1. Cs3KRb2Au3I3 in Cm: PET-MAD-S 1.6 (machine-learned potential) lowest zone-centre optic mode frequency (negative when imaginary) 27.16 cm^-1
2. Ag5H3F2 in C2/m: DFT-r2SCAN formation energy per atom -0.33 eV/atom
3. zinc-blende GaP in F-43m: DFT-r2SCAN lattice constant a 5.451 Å, mass per unit volume 4.129 g/cm^3, average nearest-neighbour interatomic distance 2.361 Å, P–neighbour distance averaged over the 4 closest atoms 2.361 Å; vs experiment: a = 5.45 Å (300 K), density = 4.1 g/cm³
4. CuSbN2 in I-42d: DFT-PBEsol volume per atom 13.2 Å3/atom
5. magnesium dioxide (MgO2) in Pa-3: HSE06+BSE exciton binding energy (lowest direct state) 3.447 eV, lowest optically allowed excitonic transition energy 5.444 eV, refractive index n at 589 nm with electron-hole interaction 1.749
6. TeSe3O8 in Ama2, -3% strain along the [010] axis, no transverse cell relaxation: r²SCAN+D3(BJ) average nearest-neighbour interatomic distance 1.719 Å, shortest Se–X distance (X in the first shell) 1.638 Å, longest Se–neighbour distance in the first coordination sphere 1.810 Å
7. In3GaAs4 in P-4m2: PET-OMat-S (machine-learned potential) volume per atom 28.1 Å3/atom
8. TiNH in F-43m: HSE12 calculated lowest direct band-gap energy E_dir 1.745 eV
9. LuPd4In in F-43m: DFT (LDA) formation energy per atom -0.64 eV/atom
10. MgZnO2 in P-3m1, at 20 GPa: PET-OMat-S+D3(BJ) (machine-learned potential) direction-averaged lattice contribution to the thermal conductivity at room temperature 13.94 W/mK, κ_lat ⊥ c at room temperature 15.33 W/mK, κph ∥ c at room temperature 11.15 W/mK, direction-averaged lattice contribution to the thermal conductivity at room temperature with every element isotopically pure 14.47 W/mK
11. BaBiSe3 in C2/m: DFT-r2SCAN volume per atom 34.8 Å3/atom; vs experiment: BaBiSe3 (P212121): volume = 30.14 Å³/atom (diffraction)
12. RhIn in P63/mmc, lattice fixed to that of PdIn: DFT-HSE06 (remark: doubtful) average Fermi velocity 3.975 10⁵ m/s
13. PtSn2 in Pnnm: DFT-PBEsol (remark: without LO-TO splitting) top zone-centre optical mode 183 cm^-1
14. Ag4SnSb in P4mm: DFT-PBEsol C33 147.1 GPa, C44 5.82 GPa, Drude ħω_p (rms average over x, y and z) 6.003 eV, ħω_p,ab 6.436 eV, bare c-axis plasma frequency ωp,c 5.025 eV, direction-averaged ρλ 13.82 10⁻¹⁶ Ω m²
15. silver metaantimonate (AgSbO3) in C2/m: DFT-r2SCAN (remark: doubtful: two programs disagree under PBEsol) lattice angle β of the conventional cell 114.2 deg
16. AlB2-type NbB2 in P6/mmm, +1.6% biaxial strain in the (10-10) plane: rev-vdW-DF2 D(E) averaged from about 0.2 eV below to about 0.2 eV above EF 0.367 states/eV per atom, average Fermi velocity 7.901 10⁵ m/s, strain-induced change in total energy 8.962 meV/atom, mean in-plane stress σ∥ (positive = tensile) 9.325 GPa
17. half-Heusler MgPtSb in F-43m: LAK D(E) averaged from about 0.4 eV below to about 0.4 eV above EF 0.410 states/eV per atom
18. BaMgAg2Zn in Imm2: HISS D(E) averaged from about 0.2 eV below to about 0.2 eV above EF 0.411 states/eV per atom
19. Nb3Si2 in P4/mbm: optB88-vdW volume per atom 16.1 Å3/atom
20. Na3AuO in Pm-3m, (001) in-plane biaxial strain of +3%, no out-of-plane cell relaxation: WC strain-induced change in total energy 10.03 meV/atom, mean in-plane stress σ∥ (positive = tensile) 2.607 GPa
21. YAgSe2 in P2/m: PET-OMat-S+D3(BJ) (machine-learned potential) VRH shear modulus G 15.08 GPa, VRH Young's modulus 41.20 GPa, Poisson's ratio (Voigt–Reuss–Hill average) 0.366, longitudinal sound speed in the polycrystalline material 3.505 km s⁻¹, transverse acoustic velocity vT in polycrystalline form 1.610 km s⁻¹, ΘD (elastic) 183.9 K
22. galena (lead sulphide), [110]–[001] shear strain: +4.5%: DFT-HSE06 calculated band-gap energy 0.47 eV; vs experiment: unstrained PbS (Fm-3m): band gap = 0.41 eV (bulk)
23. Ca6SeS5 in C2/m: DFT-HSE06 formation energy per atom -2.31 eV/atom
24. V2Ru3In in P4/mmm: PET-MAD-S 1.6 (machine-learned potential) formation energy per atom -0.30 eV/atom